[DFT-PBEsol] manganese silicon nitride (Pna21): lattice constant a = 5.162 Å, lattice constant b = 6.333 Å, lattice constant c = 5.080 Å, density = 4.441 g/cm³, mean distance to the nearest neighbour = 1.818 Å [observed: a = 5.271, b = 6.521, c = 5.071 Å (diffraction, on the paper's own axes), density 4.22 g/cm³ (β-NaFeO2 type, directly measured, not X-ray)]
[DFT-r2SCAN] V2O5 (I4/mmm): lattice constant a = 4.944 Å, lattice constant c = 8.729 Å, density = 2.831 g/cm³, mean distance to the nearest neighbour = 1.778 Å, shortest distance from O to its first shell of neighbours = 1.748 Å, longest distance from O to its first shell of neighbours = 1.801 Å [observed: V2O5 (Pmmn): density 3370 kg/m³ (298 K)]